{"formula": "InMo", "sg": "P21/m, #11", "xc": "r²SCAN", "volume [Å³/atom]": 19}
{"formula": "TeO3", "sg": "R-3c", "case": "+1.6% uniaxial strain along [0001]", "lab value": "unstrained TeO3 (R-3c): volume = 11.35 Å³/atom (diffraction)", "xc": "r²SCAN", "volume [Å³/atom]": 12}
{"formula": "Al3Ga3P2Sb4", "sg": "P3m1, #156", "case": "uniaxial strain ∥ [11-20]: -0.75%", "xc": "PET-OMat-S (machine-learned potential)", "volume [Å³/atom]": 27}
{"formula": "Cu2GeHgS2Te2", "sg": "C2, #5", "xc": "PET-OMat-S (machine-learned potential)", "volume [Å³/atom]": 25}
{"formula": "Ge2Ir", "sg": "Fm-3m, #225", "xc": "WC", "volume [Å³/atom]": 17}
{"formula": "Br4GeK2", "sg": "C2/m, #12", "case": "-1% (001) biaxial strain", "xc": "PBEsol", "volume [Å³/atom]": 31}
{"formula": "ordered In0.5Ga0.5Sb", "sg": "P-4m2, #115", "case": "superlattice period 3 + 3", "xc": "r²SCAN", "volume [Å³/atom]": 32}
{"formula": "wurtzite CdSe", "sg": "P63mc", "case": "+2% uniaxial strain along [1-100]", "lab value": "unstrained CdSe (P63mc): volume = 28.05 Å³/atom (diffraction)", "xc": "bond-order (force field)", "volume [Å³/atom]": 28}
{"formula": "Cd2Pb2SeTe3", "sg": "Pm, #6", "xc": "PBEsol", "volume [Å³/atom]": 33}
{"formula": "AlAs2Ga3P2", "sg": "R3m, #160", "xc": "GFN1-xTB (tight binding)", "volume [Å³/atom]": 23}
{"formula": "MoPt6Zn", "sg": "P4/mmm, #123", "xc": "MACE-MPA-0 (machine-learned potential)", "volume [Å³/atom]": 15}
{"formula": "CdMg2S2Se", "sg": "Imm2, #44", "xc": "PET-OMat-S (machine-learned potential)", "volume [Å³/atom]": 25}
{"formula": "A15 SnV3", "lab value": "volume = 15.23 Å³/atom (diffraction)", "xc": "PET-MAD-S 1.6 (machine-learned potential)", "volume [Å³/atom]": 15}
{"formula": "GeMgS3", "sg": "R-3, #148", "xc": "HSE06", "volume [Å³/atom]": 19}
{"formula": "Hf2O8TiZr", "sg": "I-42m, #121", "xc": "r²SCAN", "volume [Å³/atom]": 11}
{"formula": "CuGe2MnY", "sg": "I-4m2, #119", "xc": "r2SCAN+rVV10", "volume [Å³/atom]": 17}
{"formula": "AgBa2CCo", "sg": "P4/mmm, #123", "case": "under an applied pressure of 1.5 GPa", "xc": "MACE-MPA-0 (machine-learned potential)", "volume [Å³/atom]": 25}
{"formula": "Pt8Re", "sg": "I4/mmm, #139", "xc": "PBEsol", "volume [Å³/atom]": 15}
{"formula": "W2O3", "sg": "R-3c", "xc": "vdW-DF3-opt1", "volume [Å³/atom]": 11}
{"formula": "SrAu4P2", "sg": "R-3m", "xc": "LDA", "volume [Å³/atom]": 19}
{"formula": "AsLi2Tl", "sg": "Fm-3m, #225", "xc": "PBEsol", "volume [Å³/atom]": 18}
{"formula": "Al2As5BGa2", "sg": "R3m, #160", "xc": "PBEsol", "volume [Å³/atom]": 21}
{"formula": "In3Ir2", "sg": "P-3m1, #164", "xc": "LDA", "volume [Å³/atom]": 19}
{"formula": "Pb2SnTe4Zn", "sg": "P4mm, #99", "xc": "vdW-DF3-opt2", "volume [Å³/atom]": 31}
{"formula": "Hg2Zn3SSe4", "sg": "R3m", "xc": "r²SCAN", "volume [Å³/atom]": 25}
{"formula": "CdPdTi6", "sg": "Pm-3, #200", "xc": "r²SCAN", "volume [Å³/atom]": 17}
{"formula": "RbLiZnO2", "sg": "I-4m2", "xc": "r²SCAN", "volume [Å³/atom]": 14}
{"formula": "Au2HPS4", "sg": "P1, #1", "xc": "PBEsol", "volume [Å³/atom]": 22}
{"formula": "Rb2CsIrCl6", "sg": "I4/m", "xc": "PBEsol", "volume [Å³/atom]": 31}
{"formula": "VTi2SiC4", "sg": "P3m1", "xc": "PET-OMat-S (machine-learned potential)", "volume [Å³/atom]": 12}
{"formula": "CGe3Pb3Sn", "sg": "P3m1, #156", "xc": "HSE06", "volume [Å³/atom]": 27}
{"formula": "TaRh2", "sg": "Cmcm", "case": "-1.2% biaxial strain in the (010) plane", "xc": "LDA", "volume [Å³/atom]": 14}